crystal & space group & system & method & remark & theoretical electronic band gap [eV] & lab value \\
\hline
HfSnTiZr & P4mm & lattice parameters set to HfTiNbSn values & SOGGA & - & 0.0 & - \\
Pd$_3$Se$_2$ & R32 & - & HSEsol & - & 0.0 & - \\
ordered In$_{0.25}$Al$_{0.75}$P & I4/mmm & - & HSE06 & - & 0.0 & - \\
ilmenite-type sodium niobate & - & (0001)-plane biaxial strain: -2% & PBEsol+DMFT & - & 5.2 & unstrained NaNbO3 (Pbcm): band gap = 3.28 eV (approximate) \\
α-PtO2 & P-3m1 & - & DD-PBE0 & - & 2.7 & PtO2 (P-3m1): band gap = 1.8 eV (nanostructure, quoted from Jin et al.) \\
Br$_5$ILi$_2$Te & Cm & uniaxially strained by +2% along [100] & PBEsol+D3(BJ) & - & 1.7 & - \\
L12 Pd$_3$Ti & - & (111)-plane biaxial strain: +1.5%, cell clamped out of plane & HISS & - & 0.0 & - \\
NbV$_4$Zr & F$\bar{4}$3m & uniaxially strained by -0.5% along [111] & HSE06 & - & 0.0 & - \\
ordered CdS$_{0.5}$Te$_{0.5}$ & Pmn2$_1$ & under 1.5 GPa & PBEsol & - & 0.4 & - \\
stishovite (silica) & P4$_2$/mnm & - & HSE06 & - & 7.6 & optical gap = 8.75 eV (single crystal, 290 K, optical absorption threshold) \\
In3Al2N5 & Imm2 & - & r²SCAN & - & 1.1 & Al0.40In0.60N (alloy, P63mc): optical gap = 2.3 eV (film, 298 K, apparent gap, high residual carrier concentration, optical transmittance) \\
rock-salt barium oxide & Fm$\bar{3}$m & uniaxially strained by +2.4% along [001] & HSE06 & - & 3.3 & unstrained BaO (Fm-3m): band gap = 3.9 eV \\
Ti2VZn & P4/mmm & - & HISS+SOC & - & 0.0 & - \\
AgScSn$_2$ & P4/mmm & - & LDA & - & 0.0 & - \\
NaIn3P2Te2 & P-4m2 & - & DD-r2SCANH & - & 1.4 & - \\
L11-ordered AuCu & - & - & optPBE-vdW & - & 0.0 & - \\
AgCl$_3$Na$_2$ & Immm & - & HISS+SOC & - & 4.7 & - \\
BaV2PdO8 & P-3 & +2% biaxial strain in the (11-20) plane & HSE06 & - & 3.3 & - \\
SiGe & P3m1 & at 1.5 GPa & GW (G₀W₀@PBEsol) & - & 0.9 & Si0.5Ge0.5 (alloy, amorphous): optical gap = 1.43 eV (film, hydrogenated a-Si,Ge:H, about 50 at.% Ge, magnetron sputtered, Tauc plot) \\
Cr$_2$V$_3$W$_7$ & Immm & - & HSE12s & - & 0.0 & - \\
SrNiCu2 & R3m & - & HSE12s & - & 0.0 & - \\
gallium antimonide & - & (110)-plane biaxial strain: +3%, cell clamped out of plane & HSE06 & doubtful: the result may have an error that comes from the set-up or the analysis & 0.2 & unstrained GaSb (F-43m): band gap = 0.67 eV (298 K) \\
AlAsB$_3$Sb$_3$ & Amm2 & under 1.5 GPa & HSE06 & - & 1.1 & - \\
Ru$_2$VZn & Fm$\bar{3}$m & under 10 GPa & HISS & - & 0.0 & - \\